Crystal, Symmetry, Case, Theory, Remark, Result, measured
AlGaInN3, P21, "(001) slab, 4.9 Å film", PBE, -, ionization energy 5.76 eV, -
Al2AsP, Pmc21, -, PBE, doubtful: it includes the strain energy of another functional's geometry, energy of formation -0.55 eV/atom, -
ZnMgO2, P3m1, "La-on-Mg substitution (La_Mg) (site 2 of 2), 25% La", PBEsol, doubtful, calculated widest gap near the Fermi level 0.764 eV, "ZnMgO2 (alloy, P63mc): band gap 4.5 eV (film)"
SnSi3, P3m1, "Ga-on-Sn substitution (Ga_Sn), 1 in 9", PBE, doubtful: it includes the strain energy of another functional's geometry, substitution energy -0.35 eV, -